1. Au1 Rh1 V1 W1 (No. 47): MACE-MPA-0 (machine-learned potential) bulk modulus 236 GPa
2. Ca1 In1 P1 (No. 156): SCAN computed minimum direct band gap 1.398 eV
3. Ge1 Mg1 O3 (No. 51): r²SCAN+D3(BJ) computed electronic band gap 2.7 eV [experiment: Ge1 Mg1 O3 (Pbca): optical gap 5.68 eV (polycrystal, 295 K, diffuse reflectance)]
4. Al1 In3 P3 Sb1 (No. 25), +1% biaxial strain in the (100) plane: revTPSS E_strained − E_unstrained 1.673 meV atom⁻¹, average in-plane normal stress (+ tensile, − compressive) 1.163 GPa
5. orthorhombic SiS2, -2.25% uniaxial strain along [010]: DD-PBE0 computed minimum direct band gap 4.836 eV
6. Hg1 In1 P1 S1 (No. 160): GGA-PBEsol heat of formation -0.2 eV per atom
7. Ca4 Ga5 In1 Si2 (No. 44): r²SCAN ρ 4.071 g/cm³, mean NN distance 2.683 angstrom, lattice constant a 4.222 angstrom, unit-cell parameter b 17.87 angstrom, cell length c 7.354 angstrom, average Ca-site bond length (12 nearest neighbors) 3.313 angstrom
8. Hg1 S2 Te1 Zn2 (No. 156): HSE computed minimum direct band gap 0.792 eV